First-principles data

r2SCAN meta-GGA predicts that rhombohedral TiMo(PO4)3 (#148) has an average volume per atom of 14 Å³/atom.

r2SCAN meta-GGA gives HfTi2Ge (Cmcm) an average volume per atom of 18 Å³/atom.

rev-vdW-DF2 gives rhombohedral Ba2PtGa (#160) an average volume per atom of 37 Å³/atom.

r²SCAN0 gives CsAlO2 (Fd-3m) an average volume per atom of 16 Å³/atom. As measured, CsAlO2 (Fd-3m) has a volume of 16.60 Å³/atom (diffraction).

HSE06 hybrid DFT predicts that TlCu2Se3 (C2/m) has an average volume per atom of 24 Å³/atom.

r²SCAN+rVV10 predicts that ZrSn2 (Fddd) has an average volume per atom of 23 Å³/atom.

r2SCAN meta-GGA predicts that monoclinic Zr6Co2N (#14) has an average volume per atom of 18 Å³/atom.

r2SCAN meta-GGA gives rhombohedral LuZnPO (#166) an average volume per atom of 16 Å³/atom.

r2SCAN meta-GGA gives orthorhombic SrPd2Al (#59) an average volume per atom of 22 Å³/atom.

r2SCAN meta-GGA gives LiSrAg2 (P63/mmc) an average volume per atom of 25 Å³/atom.

HSE06 hybrid DFT gives trigonal MgBe2As2 (#164) an average volume per atom of 16 Å³/atom.

r2SCAN meta-GGA predicts that monoclinic ZrTe2O8 (#15) has an average volume per atom of 13 Å³/atom.

r²SCAN+rVV10 gives rhombohedral ordered CdTe0.8S0.2 (#160) an average volume per atom of 33 Å³/atom.

HSE06 hybrid DFT predicts that orthorhombic LiCuCO3 (#73) has an average volume per atom of 11 Å³/atom.

r²SCAN+rVV10 predicts that monoclinic LaY3Sc4O12 (#6) has an average volume per atom of 12 Å³/atom.

r2SCAN meta-GGA predicts that tetragonal MgMnTe2 (#115) has an average volume per atom of 33 Å³/atom.

r2SCAN meta-GGA gives monoclinic Y2Ir2Si (#12) an average volume per atom of 20 Å³/atom.

HSE06+D3 gives orthorhombic-I hafnium oxide an average volume per atom of 11 Å³/atom. Experimentally, it has a volume of 11.04 Å³/atom (diffraction).

r2SCAN meta-GGA predicts that rhombohedral Ag6BiF12 (#148) has an average volume per atom of 16 Å³/atom.

r²SCAN+rVV10 predicts that Sr3MgIn (Cmcm) has an average volume per atom of 38 Å³/atom.

r2SCAN meta-GGA predicts that BaCrF7 (P21/c) has an average volume per atom of 14 Å³/atom.

r2SCAN meta-GGA gives hexagonal CsNa6Hg4 (#187) an average volume per atom of 32 Å³/atom.

r2SCAN meta-GGA predicts that tetragonal SrIrIn5 (#123) has an average volume per atom of 24 Å³/atom.

r²SCAN+U predicts that monoclinic ZnVO(SeO3)2 (#14) has an average volume per atom of 14 Å³/atom. In experiments on it, the volume is 14.12 Å³/atom (293 K, diffraction).